Simulation summary

WO2 (Fm-3m)
functional: rev-vdW-DF2
volume: 9.8 Å³/atom
expt.: WO2 (P21/c): volume 11.09 Å³/atom (diffraction)

CuPt-ordered In0.5Ga0.5P (R3m), -2% biaxial strain in the (0001) plane
functional: PET-OMAD-S (machine-learned potential)
volume: 22.1 Å³/atom

GaBP2 (P-4m2), at 1.5 GPa
functional: MACE-MPA-0 (machine-learned potential)
volume: 15.3 Å³/atom

Ni3CuSn2 (P-6m2)
functional: AM05
volume: 13.7 Å³/atom

TiSnS3Se (P3m1)
functional: rVV10
volume: 22.7 Å³/atom

VCr2O6 (P-42_1m)
functional: PET-OMat-S (machine-learned potential)
volume: 10.2 Å³/atom

CaGd2O4 (Fd-3m)
functional: PBE+U
volume: 16.8 Å³/atom

BiRuV2O6 (R3)
functional: DFT (PBEsol)
remark: not the ground state
volume: 10.9 Å³/atom

tetradymite-type Sb2SeTe2
functional: vdW-DF-C09
volume: 30.9 Å³/atom
expt.: volume 30.32 Å³/atom (302 K, diffraction)

Ga2CO (P3m1)
functional: DFT (LDA)
volume: 12.0 Å³/atom

anti-K2NiF4-type Ca4Bi2O, -1.5% uniaxial strain along [001]
functional: MACE-MPA-0+D3(BJ) (machine-learned potential)
volume: 25.9 Å³/atom

Ba3Ti2SnO9 (Cmmm), +0.75% biaxial strain in the (010) plane
functional: rigid-ion Morse (force field)
volume: 13.4 Å³/atom

Al2NP (P-6m2)
functional: PBE+D3(BJ)
volume: 16.0 Å³/atom

ScLuTa2O8 (P2), +3% uniaxial strain along [001]
functional: DFT (PBE)
volume: 12.6 Å³/atom

Sb2FeGaO6 (R3), -1% biaxial strain in the (0001) plane
functional: PET-OMat-S (machine-learned potential)
volume: 13.1 Å³/atom

Ba2ZrTiO6 (Fm-3m), -1% uniaxial strain along [110]
functional: rigid-ion Morse (force field)
volume: 13.6 Å³/atom

Sr3AlAs3 (Cmce), -1.5% uniaxial strain along [100]
functional: DFT (r2SCAN)
volume: 28.6 Å³/atom
expt.: unstrained Sr3AlAs3 (Cmce): volume 28.48 Å³/atom (200 K, diffraction)

HfCoSi2 (Immm)
functional: DFT (PBE)
volume: 14.0 Å³/atom

LaRu3Si2 (P6/mmm)
functional: DFT (PBEsol)
volume: 16.3 Å³/atom
expt.: LaRu3Si2 (P63/m): volume 16.55 Å³/atom (diffraction)

fcc Ta
functional: DFT (PBE)
volume: 18.8 Å³/atom
expt.: Ta (P-421m): volume 18.34 Å³/atom (diffraction)

TaMo3N4 (P2/m), +2.25% uniaxial strain along [001]
functional: DFT (r2SCAN)
volume: 10.3 Å³/atom

Sn3N4 (I-43d)
functional: DFT (PBE)
volume: 15.2 Å³/atom

cubic PbHfO3 (Pm-3m)
functional: TPSS
volume: 14.1 Å³/atom
expt.: PbHfO3 (Pbam): volume 14.10 Å³/atom (100 K, diffraction)

Ge2Si (I-4m2), +2% biaxial strain in the (110) plane
functional: DFT (r2SCAN)
volume: 22.3 Å³/atom

CuNiSn2 (P-3m1)
functional: vdW-DF
volume: 19.7 Å³/atom

RbGaO2 (Fd-3m)
functional: DFT (LDA)
volume: 17.8 Å³/atom

Au (Fm-3m)
functional: PET-OMat-S (machine-learned potential)
volume: 17.9 Å³/atom
expt.: volume 16.96 Å³/atom (diffraction)

ordered Ta0.5Nb0.5P (Pmm2)
functional: r²SCAN+rVV10
volume: 15.8 Å³/atom

TiSiC2 (P63mc)
functional: DFT (PBE)
volume: 11.8 Å³/atom

LiNiP2O7 (C2), -1.6% biaxial strain in the (100) plane
functional: DFT (PBEsol)
volume: 9.8 Å³/atom

niccolite (NiAs), at 15 GPa
functional: MS2
volume: 12.7 Å³/atom
expt.: NiAs (P63/mmc) at ambient pressure: volume 14.07 Å³/atom (diffraction)

Bi3InSe3Te3 (R3m)
functional: PBE+D3(BJ)
volume: 30.0 Å³/atom